First-principles data

Bi1 Sb3 Se2 Te4, neutral point defect Sb_Se (next to 1 Bi and 5 Sb) in a sheet, cell size N_atoms = 20; HSEsol; computed largest E_g near the Fermi energy: 0.482 eV; computed highest occupied to lowest unoccupied eigenvalue gap: 0.000 eV
Se1 Te1 W1, neutral point defect Vac_Te in a sheet, cell size N_atoms = 36; DFT-PBEsol; computed largest E_g near the Fermi energy: 1.081 eV; computed highest occupied to lowest unoccupied eigenvalue gap: 1.081 eV
2H-MoSe2, point defect Ta_Mo, (0001)-oriented, in-plane biaxial strain of +3.6%, 1 of 8 sites doped; DFT-HSE06; computed largest E_g near the Fermi energy: 0.729 eV; computed highest occupied to lowest unoccupied eigenvalue gap: 0.000 eV [observed: undoped MoSe2 (2H, P63/mmc): band gap = 1.1 eV (indirect)]
monoclinic Sb4 Si2 Sr3 in C2/c; r²SCAN+rVV10; computed largest E_g near the Fermi energy: 0.752 eV; computed highest occupied to lowest unoccupied eigenvalue gap: 0.752 eV
monoclinic Ge1 Si3 in Pm; DFT (LDA); computed largest E_g near the Fermi energy: 0.384 eV; computed highest occupied to lowest unoccupied eigenvalue gap: 0.384 eV
InGaAl2N4 in P-42m; DFT-HSE06; computed largest E_g near the Fermi energy: 3.118 eV; computed highest occupied to lowest unoccupied eigenvalue gap: 3.118 eV
Ge5SiN8 in R-3m, neutral N vacancy (next to 3 Ge and 1 Si), 28-atom cell; DFT-PBE; computed largest E_g near the Fermi energy: 0.994 eV; computed highest occupied to lowest unoccupied eigenvalue gap: 0.000 eV
monoclinic Cd1 Hg2 Se6 Zn3 in Cm, point defect Al_Zn (site 2 of 2), 16.7% Al substitution; SCAN; computed largest E_g near the Fermi energy: 0.225 eV; computed highest occupied to lowest unoccupied eigenvalue gap: 0.000 eV
orthorhombic O6 Pb2 Sn1 Ti1 in Amm2, neutral point defect Vac_O (site 5 of 5), cell size N_atoms = 30; DFT-HSE06; computed largest E_g near the Fermi energy: 2.979 eV; computed highest occupied to lowest unoccupied eigenvalue gap: 2.979 eV
trigonal As3 Ga4 P1 in P3m1; HSE06@PBE; computed largest E_g near the Fermi energy: 1.176 eV; computed highest occupied to lowest unoccupied eigenvalue gap: 1.176 eV [observed: As3 Ga4 P1 (alloy, F-43m): band gap = 1.72 eV (film, photoluminescence)]
In3GaP4 in P3m1, neutral P vacancy (site 3 of 8), 48-atom cell; DFT-r2SCAN (remark: doubtful: the moment doesn't fit the electron count, so bands are partly filled on this k-mesh); computed largest E_g near the Fermi energy: 0.368 eV; computed highest occupied to lowest unoccupied eigenvalue gap: 0.000 eV [observed: In0.75Ga0.25P (P63mc): band gap = 1.6 eV (nanostructure, 10 K, photoluminescence assigned to band-to-band emission)]
monoclinic Ga3 In2 Sb5 in C2, neutral point defect In_Ga (site 1 of 2), cell size N_atoms = 30; r²SCANh; computed largest E_g near the Fermi energy: 0.819 eV; computed highest occupied to lowest unoccupied eigenvalue gap: 0.819 eV [observed: undoped Ga0.6In0.4Sb (alloy, F-43m): band gap = 0.4 eV (polycrystal, 300 K, electrical and optical)]
delafossite CuInO2 in R-3m, Hg substituting for In, 1 in 7; DFT-PBEsol; computed largest E_g near the Fermi energy: 0.316 eV; computed highest occupied to lowest unoccupied eigenvalue gap: 0.000 eV
monoclinic Ca4 Ge1 N4 in P2_1/c, point defect Al_Ge, 1 of 4 replaced; DFT-HSE06; computed largest E_g near the Fermi energy: 1.698 eV; computed highest occupied to lowest unoccupied eigenvalue gap: 0.438 eV; net spin magnetic moment per cell: 1 Bohr magnetons; maximum site-projected spin moment: 0.310 Bohr magnetons
trigonal Al1 Sb1 in P3m1; HSE06+D3(BJ); computed largest E_g near the Fermi energy: 1.661 eV; computed highest occupied to lowest unoccupied eigenvalue gap: 1.661 eV [observed: Al1 Sb1 (F-43m): band gap = 1.6 eV]
trigonal Ge1 Si15 in P3m1; DFT-PBEsol; computed largest E_g near the Fermi energy: 0.249 eV; computed highest occupied to lowest unoccupied eigenvalue gap: 0.249 eV
6H-ZnS; DFT-PBE; computed largest E_g near the Fermi energy: 2.038 eV; computed highest occupied to lowest unoccupied eigenvalue gap: 2.038 eV [observed: band gap = 3.84 eV (6H)]
rhombohedral Sb2 Se2 Te1 in R3m, neutral point defect Vac_Te, 35-atom supercell at +2% (0001) epitaxial strain; revTPSS; computed largest E_g near the Fermi energy: 0.248 eV; computed highest occupied to lowest unoccupied eigenvalue gap: 0.248 eV
1T-SnS2, point defect Al_Sn, 25% Al doping, -2.4% biaxial strain in the (0001) plane; DFT-r2SCAN; computed largest E_g near the Fermi energy: 1.156 eV; computed highest occupied to lowest unoccupied eigenvalue gap: 0.000 eV [observed: undoped SnS2 (P-3m1): band gap = 2.2 eV (298 K, direct)]
rhombohedral Co1 Ni1 Si3 V1 in R3m, point defect Ta_V, 1 of 4 replaced; DFT (LDA); computed largest E_g near the Fermi energy: 0.371 eV; computed highest occupied to lowest unoccupied eigenvalue gap: 0.371 eV
rhombohedral Mg4 O5 Zn1 in R-3m, point defect N_O (site 3 of 3), 1 of 20 replaced; DFT-PBEsol (remark: doubtful); computed largest E_g near the Fermi energy: 2.648 eV
monoclinic Cl3 Cs2 Li1 in P2_1/m; DFT-PBE; computed largest E_g near the Fermi energy: 5.135 eV; computed highest occupied to lowest unoccupied eigenvalue gap: 5.135 eV
hexagonal Mg1 S1 in P6_3mc, point defect Ag_Mg (site 1 of 2), 1 of 16 replaced; B3LYP; computed largest E_g near the Fermi energy: 3.378 eV; computed highest occupied to lowest unoccupied eigenvalue gap: 0.000 eV; net spin magnetic moment per cell: 1 Bohr magnetons; maximum site-projected spin moment: 0.191 Bohr magnetons
antifluorite Li2O; r²SCAN+rVV10; computed largest E_g near the Fermi energy: 5.651 eV; computed highest occupied to lowest unoccupied eigenvalue gap: 5.651 eV [observed: band gap = 8.0 eV (single crystal)]
Al3P2As in P3m1, neutral P vacancy (site 1 of 2), 24-atom cell; PBE0 (remark: doubtful); computed largest E_g near the Fermi energy: 0.674 eV; net spin magnetic moment per cell: 0.500 Bohr magnetons; maximum site-projected spin moment: 0.037 Bohr magnetons
Sc2In2GaN5 in R3m, C substituting for N (next to 3 In and 3 Sc), 1 in 20; DFT-r2SCAN; computed largest E_g near the Fermi energy: 1.090 eV; computed highest occupied to lowest unoccupied eigenvalue gap: 0.000 eV
triclinic Al1 As2 Ga1 in P1, point defect Se_As (site 4 of 4), 1 of 16 replaced; DFT-PBE; computed largest E_g near the Fermi energy: 1.014 eV; computed highest occupied to lowest unoccupied eigenvalue gap: 0.000 eV
Sb4 Se3 Te3, two-dimensional structure; SCAN; computed largest E_g near the Fermi energy: 0.662 eV; computed highest occupied to lowest unoccupied eigenvalue gap: 0.662 eV
monoclinic Ge1 Si11 in C2; revPBE; computed largest E_g near the Fermi energy: 0.658 eV; computed highest occupied to lowest unoccupied eigenvalue gap: 0.658 eV
monoclinic HfO2 in P21/c; HSE06@PBE; computed largest E_g near the Fermi energy: 5.858 eV; computed highest occupied to lowest unoccupied eigenvalue gap: 5.858 eV [observed: band gap = 5.7 eV (monoclinic)]
YSc3O6 in R3, neutral Y vacancy, 40-atom cell; DFT (LDA); computed largest E_g near the Fermi energy: 3.978 eV; computed highest occupied to lowest unoccupied eigenvalue gap: 0.045 eV
trigonal Al2 Ga1 N3 in P-3m1; MS2; computed largest E_g near the Fermi energy: 3.275 eV; computed highest occupied to lowest unoccupied eigenvalue gap: 3.275 eV [observed: Al2 Ga1 N3 (alloy, P63mc): band gap = 4.87 eV (film, optical transmittance and reflectance)]